With MACE-MPA-0 (machine-learned potential), we obtain for Ta3Ru2Ti (P4/mmm) a polycrystalline shear modulus in the Voigt-Reuss-Hill approximation of 60.05 GPa, a VRH-averaged elastic modulus E of 164.1 GPa, a single-crystal elastic constant C11 of 277.5 GPa, a single-crystal elastic constant C12 of 180.3 GPa, a single-crystal elastic constant C13 of 172.3 GPa and a single-crystal elastic constant C33 of 242.8 GPa.

With PET-OMAD-S (machine-learned potential), we obtain for Al4 As1 Sb3 (P-43m) a polycrystalline shear modulus in the Voigt-Reuss-Hill approximation of 30.44 GPa, a VRH-averaged elastic modulus E of 76.97 GPa, a Γ-point frequency of the computational cell's topmost phonon branch of 348.7 cm⁻¹, an AlAs–AlSb mixing energy (F-43m endmembers as reference) of 17.43 meV atom⁻¹, an isotropic Poisson ratio (VRH) of 0.264 and an empirical Vickers hardness estimate of 4.596 GPa.

Calculations on In2PSb (P-4m2) with DFT-PBEsol yield a polycrystalline shear modulus in the Voigt-Reuss-Hill approximation of 24.38 GPa, a VRH-averaged elastic modulus E of 63.31 GPa, a single-crystal elastic constant C11 of 89.92 GPa, a single-crystal elastic constant C12 of 25.54 GPa, a single-crystal elastic constant C13 of 40.94 GPa and a single-crystal elastic constant C33 of 75.60 GPa.

With DFT (LDA), we obtain for rocksalt rubidium hydride (Fm-3m) a polycrystalline shear modulus in the Voigt-Reuss-Hill approximation of 10.12 GPa, a VRH-averaged elastic modulus E of 24.74 GPa, a single-crystal elastic constant C11 of 35.50 GPa, a single-crystal elastic constant C12 of 4.50 GPa and a single-crystal elastic constant C44 of 7.56 GPa.

With DFT-PBEsol, we obtain for Ca3 N1 Sb1 (Pm-3m) (-1.6% [001] uniaxial strain) a polycrystalline shear modulus in the Voigt-Reuss-Hill approximation of 54.79 GPa, a VRH-averaged elastic modulus E of 128.5 GPa, an E_strain of 2.368 meV atom⁻¹, an axial stress under uniaxial loading (tensile positive) of -2.167 GPa and an isotropic Poisson ratio (VRH) of 0.172.

With DFT (LDA), we obtain for aluminium hydride (AlH3) (R-3c) (at a pressure of 6 GPa) a polycrystalline shear modulus in the Voigt-Reuss-Hill approximation of 62.03 GPa, a VRH-averaged elastic modulus E of 143.4 GPa, a single-crystal elastic constant C11 of 140.8 GPa, a single-crystal elastic constant C12 of 14.42 GPa and a single-crystal elastic constant C13 of 39.14 GPa.

Calculations on La1 Rb1 S2 (R-3m) with DFT-PBEsol yield a polycrystalline shear modulus in the Voigt-Reuss-Hill approximation of 23.08 GPa, a VRH-averaged elastic modulus E of 58.23 GPa, a single-crystal elastic constant C11 of 80.27 GPa, a single-crystal elastic constant C12 of 25.28 GPa and a single-crystal elastic constant C13 of 24.26 GPa.

Calculations on caesium peroxide (CsO) (P63/mmc) with DFT-PBEsol yield a polycrystalline shear modulus in the Voigt-Reuss-Hill approximation of 4.45 GPa, a VRH-averaged elastic modulus E of 12.63 GPa, a single-crystal elastic constant C11 of 46.45 GPa, a single-crystal elastic constant C12 of 45.70 GPa and a single-crystal elastic constant C13 of 14.09 GPa.

In the lab, C (diamond, Fd-3m) shows a shear modulus of 534 GPa (natural diamond) and a Young's modulus of 1000 GPa (type IIa). With PET-OMAD-S (machine-learned potential), we obtain for 4H diamond (carbon) (P63/mmc) a polycrystalline shear modulus in the Voigt-Reuss-Hill approximation of 482.9 GPa, a VRH-averaged elastic modulus E of 1052 GPa, a single-crystal elastic constant C11 of 1100 GPa, a single-crystal elastic constant C12 of 128.3 GPa, a single-crystal elastic constant C13 of 42.87 GPa and a single-crystal elastic constant C33 of 1210 GPa.

Experimentally, ZnS (F-43m) has a shear modulus of 31.2 GPa (β), a Young's modulus of 74.5 GPa (zinc blende), a C11 of 104.6 GPa (cubic, 293 K), a C12 of 65 GPa (cubic, single crystal), a C44 of 44.83 GPa (zinc blende) and a Poisson's ratio of 0.29 (sphalerite, CVD material). With DFT (LDA), we obtain for zincblende zinc(II) sulfide (F-43m) a polycrystalline shear modulus in the Voigt-Reuss-Hill approximation of 36.73 GPa, a VRH-averaged elastic modulus E of 96.49 GPa, a single-crystal elastic constant C11 of 115.5 GPa, a single-crystal elastic constant C12 of 71.52 GPa, a single-crystal elastic constant C44 of 51.81 GPa and an isotropic Poisson ratio (VRH) of 0.313.

Calculations on Si3 Sn1 (Fmm2) (under biaxial strain of -0.5% in the (001) plane) with DFT-PBEsol yield a polycrystalline shear modulus in the Voigt-Reuss-Hill approximation of 34.43 GPa, a VRH-averaged elastic modulus E of 88.92 GPa, an E_strain of 0.468 meV atom⁻¹, an average in-plane stress (tensile positive) of -0.575 GPa, an isotropic Poisson ratio (VRH) of 0.291 and a polycrystalline P-wave velocity of 5.815 km s⁻¹.

With DFT (LDA), we obtain for Ba3 Cd1 O4 (Pm-3m) a polycrystalline shear modulus in the Voigt-Reuss-Hill approximation of 39.35 GPa, a VRH-averaged elastic modulus E of 103.2 GPa, a Γ-point frequency of the computational cell's topmost phonon branch of 270.7 cm⁻¹, an isotropic Poisson ratio (VRH) of 0.312, a polycrystalline P-wave velocity of 4.690 km s⁻¹ and a vt (polycrystal) of 2.452 km s⁻¹.

With DFT-PBEsol, we obtain for KLaO2 (R-3m) a polycrystalline shear modulus in the Voigt-Reuss-Hill approximation of 38.14 GPa, a VRH-averaged elastic modulus E of 97.15 GPa, a single-crystal elastic constant C11 of 166.8 GPa, a single-crystal elastic constant C12 of 59.36 GPa and a single-crystal elastic constant C13 of 32.63 GPa.

With DFT (LDA), we obtain for Al2 N3 Sc1 (I-4m2) a polycrystalline shear modulus in the Voigt-Reuss-Hill approximation of 72.05 GPa, a VRH-averaged elastic modulus E of 191.7 GPa, a single-crystal elastic constant C11 of 346.8 GPa, a single-crystal elastic constant C12 of 58.46 GPa and a single-crystal elastic constant C13 of 156.3 GPa.

With SevenNet-l3i5 (machine-learned potential), we obtain for C1 Ti1 W1 (R3m) (remark: doubtful: the cell is unstable against strain in DFT) a polycrystalline shear modulus in the Voigt-Reuss-Hill approximation of 67.05 GPa, a VRH-averaged elastic modulus E of 182.2 GPa, a single-crystal elastic constant C11 of 311.3 GPa, a single-crystal elastic constant C12 of 149.7 GPa, a single-crystal elastic constant C13 of 169.6 GPa and a single-crystal elastic constant C33 of 344.2 GPa.

Calculations on TiAl3-type NbGa3 with PET-OMAD-S (machine-learned potential) yield a polycrystalline shear modulus in the Voigt-Reuss-Hill approximation of 69.02 GPa, a VRH-averaged elastic modulus E of 174.4 GPa, a single-crystal elastic constant C11 of 205.3 GPa, a single-crystal elastic constant C12 of 122.1 GPa, a single-crystal elastic constant C13 of 53.47 GPa and a single-crystal elastic constant C33 of 237.3 GPa.

With PBE+D3(BJ), we obtain for orthorhombic silicon(IV) sulfide (+3.6% [100] uniaxial strain) a polycrystalline shear modulus in the Voigt-Reuss-Hill approximation of 8.13 GPa, a VRH-averaged elastic modulus E of 20.95 GPa, an E_strain of 0.420 meV atom⁻¹, an axial stress under uniaxial loading (tensile positive) of 0.206 GPa and an isotropic Poisson ratio (VRH) of 0.288.

In the lab, Mg2Si (Fm-3m) shows a shear modulus of 47.6 GPa (single crystal, isotropic average of measured single-crystal elastic constants), a Young's modulus of 110 GPa (resonant ultrasound), a C11 of 121 GPa (300 K), a C12 of 22 GPa, a C44 of 46.4 GPa (single crystal, 298 K, adiabatic) and a Poisson's ratio of 0.18. Calculations on Mg2Si (Fm-3m) with DFT-PBEsol yield a polycrystalline shear modulus in the Voigt-Reuss-Hill approximation of 46.30 GPa, a VRH-averaged elastic modulus E of 109.1 GPa, a single-crystal elastic constant C11 of 119.2 GPa, a single-crystal elastic constant C12 of 25.27 GPa, a single-crystal elastic constant C44 of 45.87 GPa and an isotropic Poisson ratio (VRH) of 0.178.

Calculations on Ag1 Mo3 (Pm-3m) with MACE-MPA-0 (machine-learned potential) yield a polycrystalline shear modulus in the Voigt-Reuss-Hill approximation of 50.56 GPa, a VRH-averaged elastic modulus E of 141.8 GPa, a single-crystal elastic constant C11 of 269.4 GPa, a single-crystal elastic constant C12 of 226.2 GPa, a single-crystal elastic constant C44 of 88.32 GPa and an isotropic Poisson ratio (VRH) of 0.402.

With DFT-PBEsol, we obtain for Cd4Se3S (P-43m) a polycrystalline shear modulus in the Voigt-Reuss-Hill approximation of 15.60 GPa, a VRH-averaged elastic modulus E of 42.73 GPa, a Γ-point frequency of the computational cell's topmost phonon branch of 256.4 cm⁻¹, a CdS–CdSe mixing energy (F-43m endmembers as reference) of 4.228 meV atom⁻¹, an isotropic Poisson ratio (VRH) of 0.369 and a polycrystalline P-wave velocity of 3.715 km s⁻¹.

When TiAl (L1_0 (gamma), P4/mmm) at ambient pressure is measured, the Young's modulus is 174.1 GPa (polycrystal, 298 K, single-phase, composition off-stoichiometric, electropolished, tensile test). When TiAl (γ, P4/mmm) at ambient pressure is measured, the shear modulus is 70.1 GPa. Calculations on gamma-TiAl (P4/mmm) (at 6 GPa) with PET-OMAD-S (machine-learned potential) yield a polycrystalline shear modulus in the Voigt-Reuss-Hill approximation of 69.39 GPa, a VRH-averaged elastic modulus E of 176.6 GPa, a single-crystal elastic constant C11 of 201.8 GPa, a single-crystal elastic constant C12 of 73.59 GPa, a single-crystal elastic constant C13 of 106.5 GPa and a single-crystal elastic constant C33 of 189.1 GPa.

Experiment gives TiC (Fm-3m) a shear modulus of 182 GPa (cubic, polycrystal, 293 K), a Young's modulus of 430 GPa (rocksalt), a C11 of 500 GPa (cubic, single crystal, 298 K), a C12 of 113 GPa (NaCl structure), a C44 of 175 GPa and a Poisson's ratio of 0.19 (ceramic, 298 K, hot-pressed, pulse echo overlap). With PET-MAD-S 1.6 (machine-learned potential), we obtain for rocksalt titanium monocarbide a polycrystalline shear modulus in the Voigt-Reuss-Hill approximation of 177.7 GPa, a VRH-averaged elastic modulus E of 430.1 GPa, a single-crystal elastic constant C11 of 500.7 GPa, a single-crystal elastic constant C12 of 120.8 GPa, a single-crystal elastic constant C44 of 170.0 GPa and an isotropic Poisson ratio (VRH) of 0.210.

Calculations on hexagonal nickel monotelluride with MACE-MPA-0 (machine-learned potential) yield a polycrystalline shear modulus in the Voigt-Reuss-Hill approximation of 35.33 GPa, a VRH-averaged elastic modulus E of 94.08 GPa, a single-crystal elastic constant C11 of 145.7 GPa, a single-crystal elastic constant C12 of 79.51 GPa, a single-crystal elastic constant C13 of 62.78 GPa and a single-crystal elastic constant C33 of 137.8 GPa.

With PET-OMAD-S (machine-learned potential), we obtain for Ba3 Cd1 Zn2 (P-3m1) a polycrystalline shear modulus in the Voigt-Reuss-Hill approximation of 14.26 GPa, a VRH-averaged elastic modulus E of 35.46 GPa, a Γ-point frequency of the computational cell's topmost phonon branch of 98.18 cm⁻¹, a BaCd–BaZn mixing energy (Pm-3m endmembers as reference) of 5.419 meV atom⁻¹, an isotropic Poisson ratio (VRH) of 0.243 and a polycrystalline P-wave velocity of 2.779 km s⁻¹.